{"formula": "W2MoGe3Si3", "sg": "I4mm", "xc": "r²SCAN", "unit-cell edge length a [Å]": 3.267, "c-axis length [Å]": 24.01, "mass density [g cm⁻³]": 9.927, "average nearest-neighbor distance [Å]": 2.611, "shortest bond length from W to its first coordination sphere [Å]": 2.594, "longest center-to-vertex distance in the W coordination polyhedron [Å]": 2.812}
{"formula": "monoclinic CdSn5O6", "sg": "Cm", "case": "uniaxial strain ∥ [100]: +0.75%", "xc": "PBE+D3(BJ)", "unit-cell edge length a [Å]": 10.39, "b-axis lattice constant [Å]": 5.451, "c-axis length [Å]": 7.668, "mass density [g cm⁻³]": 6.359, "average nearest-neighbor distance [Å]": 2.202, "shortest bond length from O to its first coordination sphere [Å]": 2.155}
{"formula": "rhombohedral Ni3Cu3Sn2", "sg": "R-3m", "xc": "GGA-PBE", "unit-cell edge length a [Å]": 4.250, "c-axis length [Å]": 21.10, "mass density [g cm⁻³]": 9.119, "average nearest-neighbor distance [Å]": 2.590, "shortest bond length from Sn to its first coordination sphere [Å]": 2.584, "longest center-to-vertex distance in the Sn coordination polyhedron [Å]": 3.054}
{"formula": "orthorhombic Al4O5", "sg": "Cmcm", "case": "pressurized to 10 GPa", "xc": "GGA-PBEsol", "unit-cell edge length a [Å]": 2.953, "b-axis lattice constant [Å]": 9.852, "c-axis length [Å]": 11.91, "mass density [g cm⁻³]": 3.602, "average nearest-neighbor distance [Å]": 1.801, "shortest bond length from Al to its first coordination sphere [Å]": 1.743}
{"formula": "TiV4Si3", "sg": "I4/mcm", "xc": "GGA-PBE", "unit-cell edge length a [Å]": 9.540, "c-axis length [Å]": 4.719, "mass density [g cm⁻³]": 5.195, "average nearest-neighbor distance [Å]": 2.467, "shortest bond length from Ti to its first coordination sphere [Å]": 2.360, "longest center-to-vertex distance in the Ti coordination polyhedron [Å]": 2.582}
{"formula": "tetragonal Rh21Pd6Ni", "sg": "P4mm", "xc": "GGA-PBE", "unit-cell edge length a [Å]": 3.845, "c-axis length [Å]": 26.93}
{"formula": "Ca2TiCrO6", "sg": "I4/mmm", "xc": "PBE+U", "unit-cell edge length a [Å]": 5.407, "c-axis length [Å]": 7.778}
{"formula": "orthorhombic MnNiZn2Te4", "sg": "Pmm2", "case": "-1% (001) biaxial strain", "xc": "GGA-PBE", "remark": "doubtful", "unit-cell edge length a [Å]": 4.274, "b-axis lattice constant [Å]": 8.500, "c-axis length [Å]": 6.194, "mass density [g cm⁻³]": 5.570, "average nearest-neighbor distance [Å]": 2.596, "shortest bond length from Zn to its first coordination sphere [Å]": 2.657}
{"formula": "trigonal In2PAs", "sg": "P3m1", "xc": "LDA", "unit-cell edge length a [Å]": 4.178, "c-axis length [Å]": 20.64, "mass density [g cm⁻³]": 5.357, "average nearest-neighbor distance [Å]": 2.555}
{"formula": "orthorhombic ZrNiSi2", "sg": "Pmn21", "case": "-0.5% (001) biaxial strain", "xc": "GGA-PBEsol", "unit-cell edge length a [Å]": 3.829, "b-axis lattice constant [Å]": 5.616, "c-axis length [Å]": 5.200, "mass density [g cm⁻³]": 6.121, "average nearest-neighbor distance [Å]": 2.437, "shortest bond length from Zr to its first coordination sphere [Å]": 2.697}
{"formula": "rhombohedral Bi4S3Te3", "sg": "R3m", "xc": "PBE+D3(BJ)", "unit-cell edge length a [Å]": 4.187, "c-axis length [Å]": 57.62, "mass density [g cm⁻³]": 7.488, "average nearest-neighbor distance [Å]": 2.953, "shortest bond length from Te to its first coordination sphere [Å]": 3.017, "longest center-to-vertex distance in the Te coordination polyhedron [Å]": 3.032}
{"formula": "Si7C4Ge3", "sg": "Imm2", "case": "-3.6% biaxial strain in the (001) plane", "xc": "GGA-PBEsol", "unit-cell edge length a [Å]": 3.072, "b-axis lattice constant [Å]": 24.19, "c-axis length [Å]": 4.998, "mass density [g cm⁻³]": 4.136, "average nearest-neighbor distance [Å]": 1.981, "shortest bond length from C to its first coordination sphere [Å]": 1.875}
{"formula": "In3ScO6", "sg": "R3", "case": "-2% biaxial strain in the (0001) plane", "xc": "GGA-PBE", "unit-cell edge length a [Å]": 5.413, "c-axis length [Å]": 15.01, "mass density [g cm⁻³]": 6.349, "average nearest-neighbor distance [Å]": 2.107, "shortest bond length from Sc to its first coordination sphere [Å]": 2.069, "longest center-to-vertex distance in the Sc coordination polyhedron [Å]": 2.205}
{"formula": "trigonal GaAl3As4", "sg": "P-3m1", "case": "-3.6% (11-20) biaxial strain", "xc": "GGA-PBEsol", "unit-cell edge length a [Å]": 3.686, "c-axis length [Å]": 11.66, "mass density [g cm⁻³]": 5.257, "average nearest-neighbor distance [Å]": 2.563, "shortest bond length from As to its first coordination sphere [Å]": 2.552, "longest center-to-vertex distance in the As coordination polyhedron [Å]": 2.682}
{"formula": "VCuI2F", "sg": "C2/m", "case": "at 1.5 GPa", "xc": "GGA-PBEsol", "unit-cell edge length a [Å]": 7.883, "b-axis lattice constant [Å]": 7.426, "c-axis length [Å]": 7.597, "mass density [g cm⁻³]": 5.937, "average nearest-neighbor distance [Å]": 2.391, "shortest bond length from V to its first coordination sphere [Å]": 1.971}
{"formula": "trigonal Ag2CuSn", "sg": "P3m1", "xc": "r²SCAN", "unit-cell edge length a [Å]": 3.066, "c-axis length [Å]": 8.906, "mass density [g cm⁻³]": 9.114, "average nearest-neighbor distance [Å]": 2.747, "shortest bond length from Sn to its first coordination sphere [Å]": 2.756, "longest center-to-vertex distance in the Sn coordination polyhedron [Å]": 3.075}
{"formula": "TiAgAl2", "sg": "P4/mmm", "case": "at 6 GPa", "xc": "GGA-PBE", "unit-cell edge length a [Å]": 4.056, "c-axis length [Å]": 3.763, "mass density [g cm⁻³]": 5.626, "average nearest-neighbor distance [Å]": 2.766, "shortest bond length from Ti to its first coordination sphere [Å]": 2.766, "longest center-to-vertex distance in the Ti coordination polyhedron [Å]": 2.868}
{"formula": "trigonal GeSi5", "sg": "P3m1", "case": "+2% (0001) biaxial strain", "xc": "GGA-PBE", "unit-cell edge length a [Å]": 3.964, "c-axis length [Å]": 19.17, "mass density [g cm⁻³]": 2.713, "average nearest-neighbor distance [Å]": 2.403, "shortest bond length from Ge to its first coordination sphere [Å]": 2.431, "longest center-to-vertex distance in the Ge coordination polyhedron [Å]": 2.450}
{"formula": "rhombohedral ScInGa2O6", "sg": "R3", "case": "+1.5% (0001) biaxial strain", "xc": "GGA-PBEsol", "unit-cell edge length a [Å]": 5.299, "c-axis length [Å]": 13.60, "mass density [g cm⁻³]": 5.952, "average nearest-neighbor distance [Å]": 1.984, "shortest bond length from O to its first coordination sphere [Å]": 1.951, "longest center-to-vertex distance in the O coordination polyhedron [Å]": 2.261}
{"formula": "Sn2S3Se", "sg": "P3m1", "xc": "PBE+D3(BJ)", "unit-cell edge length a [Å]": 3.709, "c-axis length [Å]": 11.71, "mass density [g cm⁻³]": 4.909, "average nearest-neighbor distance [Å]": 2.612}
{"formula": "rhombohedral MgCoO2", "sg": "R-3m", "case": "pressurized to 4 GPa", "xc": "GGA-PBEsol", "unit-cell edge length a [Å]": 2.919, "c-axis length [Å]": 14.61, "mass density [g cm⁻³]": 5.325, "average nearest-neighbor distance [Å]": 2.068, "shortest bond length from Mg to its first coordination sphere [Å]": 2.057, "longest center-to-vertex distance in the Mg coordination polyhedron [Å]": 2.057}
{"formula": "IrO2", "sg": "P42/mnm", "experiment": "a = 4.505, c = 3.159 Å (powder), density 11.66 g/cm³ (tetragonal)", "xc": "GGA-PBEsol", "unit-cell edge length a [Å]": 4.467, "c-axis length [Å]": 3.151, "mass density [g cm⁻³]": 11.84, "average nearest-neighbor distance [Å]": 1.950, "shortest bond length from O to its first coordination sphere [Å]": 1.950, "longest center-to-vertex distance in the O coordination polyhedron [Å]": 1.986}
{"formula": "NiAs-type MoN", "sg": "P63/mmc", "case": "-1.6% biaxial strain in the (11-20) plane", "experiment": "unstrained MoN (hexagonal): density 9.18 g/cm³ (theoretical (full) density)", "xc": "GGA-PBEsol", "unit-cell edge length a [Å]": 2.807, "c-axis length [Å]": 5.556, "mass density [g cm⁻³]": 9.496, "average nearest-neighbor distance [Å]": 2.140, "shortest bond length from N to its first coordination sphere [Å]": 2.140, "longest center-to-vertex distance in the N coordination polyhedron [Å]": 2.145}
{"formula": "rhombohedral MgZnO2", "sg": "R-3m", "xc": "GGA-PBEsol", "unit-cell edge length a [Å]": 3.007, "c-axis length [Å]": 14.62, "mass density [g cm⁻³]": 5.295, "average nearest-neighbor distance [Å]": 2.111}